First-principles data

| Crystal | Symmetry | System | Method | Ionization energy [eV] | measured |
|---|---|---|---|---|---|
| anti-CdCl2-type Cs₂O(112̄0) | No. 166 | film thickness 18.6 Å | r2SCAN | 2.11 | - |
| wurtzite CdS(112̄0) | No. 186 | film thickness 8.3 Å | HSE06@PBE | 6.78 | CdS (P63mc): ionisation energy 7.26 eV (photoemission) |